DFT results

Formula; Symmetry; Case; Theory; Remark; Result; measured
SnPbSSe; Pmm2; -1.5% (001) biaxial strain; PET-OMat-S (machine-learned potential); -; lowest ω_opt(Γ) (< 0 if imaginary) 36.96 cm^-1; -
cristobalite-type BPO4; -; -2% (001) biaxial strain; PET-OMat-S (machine-learned potential); -; average volume per atom 10.7 Å³/atom; unstrained BPO4 (I-4): volume 10.38 Å³/atom (diffraction)
NiSi; Pmmn; +1% axial strain in the [010] direction; PBEsol; -; d_max from Si to its first coordination shell 2.371 Å; -
ordered Ga0.6Al0.4As0.6Sb0.4; I-4m2; [110] axis strained by +1.5%, remaining dimensions unchanged; PBE; doubtful: the gap is so narrow that the bands may be crossed or inverted; calculated energy band gap 0.08 eV; -
Ba2HfZrO6; P4/mmm; at 6 GPa; PBEsol; -; total (electronic + ionic) dielectric constant 45.8; -
Sb8Te9; R-3m; -; PBE+D3(BJ); -; "unit-cell parameter a 4.285 Å; c 99.98 Å; density ρ 6.650 g/cc; average nearest-neighbor distance ⟨d_NN⟩ 3.021 Å"; a = 4.274, c = 102.69 Å (293 K, diffraction)
parascandolaite (MgKF3); -; +1% (001) biaxial strain; WC; -; calculated energy band gap 7.08 eV; -
alpha-Ge3N4; -; -; PBEsol; -; calculated energy band gap 1.92 eV; -
TlGa3In2Sb6; Pmm2; -; PBEsol; -; average volume per atom 31.8 Å³/atom; -
TiO2; P6_222; -1.5% (11-20) biaxial strain; Buckingham (force field); -; "ΔE vs. the undeformed cell 1.692 meV per atom; average in-plane stress (tensile positive) -0.815 GPa"; -
NbLiO3; C2/m; +0.5% axial strain in the [010] direction; PBEsol; -; average volume per atom 12.0 Å³/atom; unstrained NbLiO3 (R3c): volume 10.62 Å³/atom (diffraction)
BAl3As4; Amm2; -; PBEsol; -; electron effective mass m* 0.13 m0; -
Ti3SrBa2O9; Cmmm; at a pressure of 4 GPa; LDA; -; average volume per atom 11.8 Å³/atom; -
AlKTe2; I4/mcm; +1% (001) biaxial strain; PBEsol; -; average volume per atom 31.7 Å³/atom; -
tetragonal zircon BiVO4; I41/amd; at 3 GPa; PBEsol; -; "unit-cell parameter a 7.232 Å; c 6.388 Å; density ρ 6.441 g/cc; average nearest-neighbor distance ⟨d_NN⟩ 1.818 Å; min. O–1NN distance 1.712 Å; d_max from O to its first coordination shell 1.712 Å"; "BiVO4 (I41/amd) at ambient pressure: a = 7.307, c = 6.466 Å; BiVO4 (dreyerite, I41/amd) at ambient pressure: density 6.25 g/cm³ (X-ray)"
InY2N3; P-3m1; -; PET-OMat-S+D3(BJ) (machine-learned potential); -; "polycrystalline shear modulus in the Voigt-Reuss-Hill approximation 94.63 GPa; VRH-averaged elastic modulus E 238.1 GPa; c11 312.8 GPa; c12 102.1 GPa; c13 89.22 GPa; c33 291.0 GPa"; -